Computed values

Li$_{4}$Mn$_{2}$CuAs$_{3}$ (space group P6$_{3}$/mmc)
functional: r2SCAN
vertical energy spacing from the valence band edge to the next band below: 0.00 eV
minimum CB to CB+1 separation ΔE$_{min}$ around the CBM: 0.00 eV
smallest energy separation to the next band among states near the valence band maximum: 0.00 eV
abs(E$_{c}$↑ − E$_{c}$↓): 0.00 eV
absolute VBM offset between spin channels: 0.00 eV

calcium stannate (CaSnO$_{3}$) (space group R3c)
functional: r2SCAN
formation energy: -2.47 eV/atom

Ba2Pb(BO3)2 (space group C2/m)
functional: r2SCAN
electron DOS mass: 1.50 m₀
m*$_{e}$ along the lightest axis: 0.66 m₀
maximum directional electron effective mass: 1.81 m₀
energy separation to the next conduction band at the CBM: 1.20 eV
m*$_{DOS}$,h: 2.95 m₀
minimum eigenvalue of the hole effective-mass tensor: 0.64 m₀

Hg$_{2}$Sn$_{3}$S$_{8}$ (space group R$\bar{3}$m)
functional: derived from perturbation theory for the dielectric response (r2SCAN)
maximum refractive index n over all polarization directions: 2.94
⟨Z*⟩(Sn): 4.03 e

Ba2IrB (space group Cmce)
functional: r2SCAN
signed spin polarisation of the current (majority +, minority −): 0.0 %
lowest intraband plasma frequency over all polarization directions: 1.25 eV
largest principal value of the plasma frequency tensor: 2.32 eV
resistivity × mean free path (ρλ): 37.2 10⁻¹⁶ Ω m²
resistivity × electron MFP, best axis: 29.1 10⁻¹⁶ Ω m²
resistivity–mean free path product along the least favorable axis: 63.7 10⁻¹⁶ Ω m²

BiSbS$_{3}$ (space group P2$_{1}$/m)
functional: r2SCAN
static dielectric constant κ: 71.2

ThGa$_{2}$ (space group I4$_{1}$/amd)
functional: PBEsol
bulk resistivity at room temperature: 28.8 μΩ cm

CaMgCd$_{4}$Sb$_{4}$ (space group P$\bar{3}$m1)
functional: r2SCAN+rVV10
formation energy: -0.38 eV/atom

Dy$_{2}$TiAl$_{3}$ (space group R$\bar{3}$m)
functional: r2SCAN
remark: 4f moments left out
largest local moment: 0.66 μB
saturation magnetization: 0.00 T
absolute spin polarisation at the Fermi level: 0.0 %
energy of the lowest non-ferromagnetic order relative to the ferromagnetic state: -18 meV per magnetic atom

Ca$_{3}$Hg$_{4}$Po (space group R3m)
functional: r2SCAN
net magnetic moment μ: 0.00 μB/atom

barium metaniobate (BaNb$_{2}$O$_{6}$) (space group C2/m)
functional: r2SCAN+rVV10
computed bandgap: 3.98 eV
measured: BaNb2O6 (C2221): band gap 3.77 eV (powder, diffuse reflectance)

Sr3BeO4 (space group R-3c)
functional: r2SCAN
electron effective mass: 0.48 m₀

Pd$_{3}$CdH (space group Pm$\bar{3}$m)
functional: r2SCAN
formation energy: -0.31 eV/atom

Li$_{7}$Sr$_{2}$Pt (space group R3m)
functional: r2SCAN
formation energy: -0.14 eV/atom

LiAcSbH (space group P3m1)
functional: HSE06
optical dielectric constant: 10.02
lowest zone-centre optical mode frequency: 107 1/cm
highest Γ-point phonon frequency including LO–TO splitting: 839 1/cm
average frequency of the IR-active modes: 131 1/cm

Dy(OH)$_{2}$Cl (space group P2$_{1}$/m)
functional: rev-vdW-DF2
formation energy: -2.23 eV/atom